* Sc4PAsSb2 in P2/m: PET-OMAD-S (machine-learned potential) G_VRH 43.77 GPa, polycrystalline Young's modulus (Hill) 111.5 GPa, Poisson's ratio (Hill) 0.273, longitudinal wave speed cL in a polycrystal 5.239 km s⁻¹, shear sound speed (polycrystalline) 2.926 km s⁻¹, elastic Debye temperature θD 348.9 K
* wurtzite zinc telluride in #186, [11-20] axis strained uniaxially by +2%: PET-OMAD-S+D3(BJ) (machine-learned potential) volume 27.2 Å³/atom; vs experiment: unstrained ZnTe (P63mc): volume = 27.59 Å³/atom (diffraction)
* Ag12AuCu in #65, [100] axis strained uniaxially by +0.5%: PBEsol volume 16.3 Å³/atom
* sodium hexafluorotantalate in #132: HSE06 calculated lowest direct bandgap 8.488 eV, hole conductivity effective mass (directional harmonic mean) 4.877 m0
* Mo2O8W in #164, +3% (001) biaxial strain, out-of-plane dimension fixed: rev-vdW-DF2 (remark: doubtful) E_strained − E_unstrained 15.15 meV atom⁻¹
* Cd3MgS2Te2 in #25: PBEsol hole conductivity effective mass (directional harmonic mean) 0.255 m0, G_VRH 14.52 GPa, polycrystalline Young's modulus (Hill) 39.62 GPa, Poisson's ratio (Hill) 0.364, longitudinal wave speed cL in a polycrystal 3.716 km s⁻¹
* MoSe8Ti2Zr in #12, biaxial ε∥ = +3%, (100) plane: rVV10 volume 23.9 Å³/atom
* C2Hf4InSb in #187: rMS-RPBEl volume 17.4 Å³/atom
* ordered SnSe0.5Te0.5, atomically thin sheet, lattice parameters set to Ge2SeTe values: PBEsol vacuum work function 3.34 eV
* ZrMoSi2C4 in P3m1, P3m1 order with 20% unlike pairs: r2SCAN length of lattice vector a 3.208 Å, c 11.08 Å, theoretical density 4.897 g/cm3, ⟨dNN⟩ 1.947 Å
* Au2Ca2Cu3 in #12, [001] axis strained uniaxially by +1.2%: r2SCAN D(E) averaged from about 0.2 eV below to about 0.2 eV above EF 0.296 states/eV per atom, E_strained − E_unstrained 0.521 meV atom⁻¹, applied uniaxial stress (σ > 0 for tension) 0.756 GPa
* ordered BeSe0.5S0.5 in #115: SCAN+rVV10 volume 15.6 Å³/atom